crystal  space group  case  observed  method  result
gamma-titanium aluminide  P4/mmm, tetragonal  +3% equibiaxial strain in (001)  unstrained TiAl (phase not stated): resistivity = 48.5 μΩ cm (fused sample)  r²SCAN  lowest optical phonon at the zone centre (negative if imaginary) 281.4 cm⁻¹; resistivity from phonons at 300 K (in the basal plane) 17.07 μΩ cm; resistivity from phonons at 300 K (along c) 27.70 μΩ cm; electron-phonon coupling constant λ 0.428; electrons' mean free path at 300 K 5.287 nm
CsTiBr3  P63/mmc, hexagonal  -  volume = 32.27 Å³/atom (diffraction)  GGA-PBEsol  volume 30.0 Å³ per atom
ordered Si0.5Sn0.5  P-6m2, hexagonal  +1.5% equibiaxial strain in (0001)  -  r²SCAN  energy relative to the unstrained cell 5.790 meV/atom; mean in-plane stress, positive in tension 2.231 GPa
zinc-blende InP  F-43m  +1% uniaxial strain along [111]  unstrained InP (F-43m): volume = 25.03 Å³/atom (diffraction)  Vashishta (force field)  volume 25.4 Å³ per atom
zinc-blende beryllium sulfide  F-43m, cubic  uniaxially strained by -1.5% along [111]  -  GGA-PBEsol  volume 14.0 Å³ per atom
ordered Zn0.5Hg0.5Se0.5Te0.5  R3m, rhombohedral  -  -  GGA-PBEsol  volume 28.3 Å³ per atom
antifluorite sodium oxide  -  at 5 gigapascals  -  HSE06@PBE  calculated smallest direct gap 3.866 eV
Ti2AlC MAX phase  -  -  resistivity = 22.7 μΩ cm (ceramic), resistivity = 40 μΩ cm (ceramic)  GGA-PBEsol  resistivity from phonons at 300 K (in the basal plane) 8.475 μΩ cm; resistivity from phonons at 300 K (along c) 33.42 μΩ cm; electron-phonon coupling constant λ 0.153; electrons' mean free path at 300 K 15.83 nm